| crystal | symmetry | system | measured | functional | result |
|---|---|---|---|---|---|
| Ba2Mg2Sb3 | C2/m, #12 | uniaxial strain ε = +1% along [001] | - | DFT-HSE06 | lattice parameter a 18.24 Å; b-axis length 4.818 Å; lattice parameter c 13.64 Å; theoretical density 4.738 g/cm^3; ⟨dNN⟩ 3.055 Å; distance from magnesium to the closest atom in its first coordination shell 2.828 Å |
| ScU3Cu8Si8 | I4mm | +1.5% biaxial strain in the (001) plane | - | DFT-HSE06 | total magnetic moment per atom 0.32 μB/atom |
| CuGa2Zn | Cmcm, #63 | -3% (010) biaxial strain | - | DFT-HSE06 | volume per atom 15.3 Å3/atom |
| COS (carbonyl sulfide) | R3m, #160 | P = 1.5 GPa | COS (R3m): refractive index = 1.574 (film, at 670 nm, 50 K, two-angle laser interferometry) | G0W0+BSE | binding energy of the first direct exciton 3.405 eV; spectral position of the lowest-energy bright exciton 7.383 eV; index of refraction at 589 nm (excitons included) 1.699 |